First-principles data

formula	symmetry	system	method	remark	net magnetization [Bohr magnetons per atom]	observed
MnAu2	I4/mmm	+1.6% biaxial strain in the (001) plane	optB86b-vdW	-	1.33	unstrained MnAu2 (I4/mmm): saturation moment per atom 1.16 μB (in a saturating field, field-induced ferromagnetic state, above 20 kOe)
SSeV	P-6m2, no. 187	on the lattice of WSeS	r2SCAN meta-GGA	-	0.32	-
SSe7V2W2	P3m1, no. 156	-	PBE+D3(BJ)	-	0.14	-
Li2MnCl4	Fmmm	+3% biaxial strain in the (001) plane	DFT (PBEsol)	-	0.00	-
CrCoF2Cl2	Cmmm	-	DFT (PBEsol)	-	0.17	-
CuFe6Sn4	R-3m, no. 166	-	DFT (PBEsol)	-	1.13	-
AsBrMnNi	P3m1, no. 156	at 4 GPa	DFT-LDA	-	0.75	-
manganese(II) chloride	C2/m, no. 12	-2.4% biaxial strain in the (001) plane	HSE06 hybrid DFT	-	0.00	-
calcium ruthenium trioxide	I4/mcm, no. 140	on the lattice of SrRuO3	AM05	-	0.24	-
cobalt aluminide	R-3m, no. 166	spins alternating (10-11) planes	DFT (PBE)	-	0.00	-
CoFeNiPt	Pmmm, no. 47	-	r2SCAN meta-GGA	-	1.55	Fe0.25Co0.25Ni0.25Pt0.25 (alloy, Fm-3m): saturation moment per atom 1.456 μB (50 K, isothermal magnetization curve)
Co7NiP4	Pm, no. 6	-	DFT (PBE)	-	0.00	-
NaHMn2O5	Cm	-	DFT (PBE)	not the ground state	0.67	-
Ag2Co3F8	R-3m, no. 166	-	rev-vdW-DF2	-	0.69	-
RuIrCu2Al5	Pmm2	-	r2SCAN meta-GGA	-	0.16	-
BaF11LiMn2	I4/mcm, no. 140	-	r2SCAN meta-GGA	-	0.40	-